With DFT (PBEsol), we obtain for tetragonal rutile O2Sn (strained +2.25% in shear between [110] and [001]) an E(ε) − E(0) of 1.598 meV per atom and a stress in shear of 2.047 GPa.

With rMS-RPBEl, we obtain for Fe3Pt2Rh in P3m1 (at the lattice parameters of Ru3RhPt2) a calculated VBM–CBM gap of 0.0 eV.

With DFT (PBEsol), we obtain for IrMnRhV in Pmmm ((001) in-plane biaxial strain of +4.5%) (remark: doubtful) an atomic volume of 13 Å^3/atom.

Calculations on Cu4GeSe6SiTe2Zn2 in Pm (strained +3.6% in shear between [010] and [100]) with HSE06 hybrid DFT yield a calculated VBM–CBM gap of 0.9 eV.

With HSE06+D3, we obtain for C4H6O2Se2 in P-1 a calculated VBM–CBM gap of 2.9 eV.

Measurements on unstrained HgTe (F-43m) find a volume of 33.85 Å³/atom (diffraction). Calculations on cinnabar HgTe (under uniaxial strain of -1.2% in the [0001] direction) with HSE06 hybrid DFT yield an atomic volume of 33 Å^3/atom.

With r2SCAN meta-GGA, we obtain for Ag2HgS3SeSn in Pm an atomic volume of 26 Å^3/atom.

With DFT (PBEsol), we obtain for Ca2Au3P in R-3m (on the lattice of Ca2Rh3P) an electronic density of states near the Fermi level (within about 0.2 eV) of 0.344 states/eV per atom.

With HSE06 hybrid DFT, we obtain for GaO6Sc3 in R3 a calculated smallest valence-to-conduction band gap at the same k-point of 6.279 eV and a median of the optical transition energies of 9.943 eV.

With PBEsol+DMFT, we obtain for TiMo3 in Fm-3m (at 5 GPa) a largest lasting magnetic moment of any d shell in the paramagnetic regime of 0.062 μ_B, a maximum short-time (τ = 0) d-shell moment of 1.761 μ_B and a mass enhancement factor of 1.111.

Calculations on CrNZr2 in P6_3/mmc with r2SCAN meta-GGA (remark: not the ground state) yield a heat of formation of -0.8 eV/atom.

With r2SCAN meta-GGA, we obtain for Pd3Si4 in R-3m an electronic density of states near the Fermi level (within about 0.2 eV) of 0.312 states/eV per atom.

Calculations on a 2D sheet of AsSbSeTe2 with HSE06@PBE (remark: doubtful) yield a VBM depth below vacuum of 5.5 eV.

With DFT (PBEsol), we obtain for Fe2Pb3Rh8SnZn2 in I4/mmm (+1.6% uniaxial deformation along [001], cell otherwise fixed) an electronic density of states near the Fermi level (within about 0.4 eV) of 0.689 states/eV per atom, a spin polarization P close to the Fermi level of -52.98 %, a largest atomic spin magnetic moment of 3.181 μ_B, an E(ε) − E(0) of 2.822 meV per atom and a uniaxial stress (+ tensile, − compressive) of 3.730 GPa.

Calculations on Mo3Se2S2 in C2/m (on the lattice of Bi3Se2S2) with SCAN+rVV10 yield an electronic density of states near the Fermi level (within about 0.2 eV) of 0.265 states/eV per atom, a spin polarization P close to the Fermi level of 100 % and a largest atomic spin magnetic moment of 3.470 μ_B.

With DFT (PBEsol), we obtain for Pt5Re in P-62m an atomic volume of 15 Å^3/atom.

With r2SCAN meta-GGA, we obtain for LaPb2Ru2Sr in P4mm (at the lattice parameters of SrLaRu2Ge2) an electronic density of states near the Fermi level (within about 0.2 eV) of 0.857 states/eV per atom.

Calculations on CdNa2SSe3Sn in Cm with r2SCAN meta-GGA yield a Debye temperature (elastic) of 145.5 K.

With HSE06+D3, we obtain for C4H5BrClN3 in P-1 a calculated smallest valence-to-conduction band gap at the same k-point of 3.533 eV.

With Stillinger-Weber (force field), we obtain for Hg2Te3Zn in Cmc2_1 a Voigt–Reuss–Hill shear modulus of 16.01 GPa, a Hill-averaged Young's modulus of 42.97 GPa, a polycrystalline Poisson's ratio ν (Hill average) of 0.342, an isotropic aggregate V_P of 3.005 km/s, a transverse elastic wave velocity in the polycrystal of 1.472 km/s and a Debye temperature (elastic) of 155.3 K.

Calculations on Fe6Co2MnNi in I4mm (I4mm order with 71% unlike pairs) with r2SCAN meta-GGA (remark: doubtful: the cell isn't fully relaxed) yield an atomic volume of 12 Å^3/atom.

With HSE06 hybrid DFT, we obtain for AlBCu2Se4 in I-4 a calculated smallest valence-to-conduction band gap at the same k-point of 2.675 eV and a directional harmonic mean hole mass ⟨1/m_h*⟩⁻¹ of 0.492 m_0.

Calculations on Nb3Si2 in P4/mbm (at 5 GPa) with r2SCAN meta-GGA yield an atomic volume of 15 Å^3/atom.

Calculations on KLa2O4Rb in P-6m2 with MACE-MPA-0 (machine-learned potential) yield a heat of formation of -2.8 eV/atom.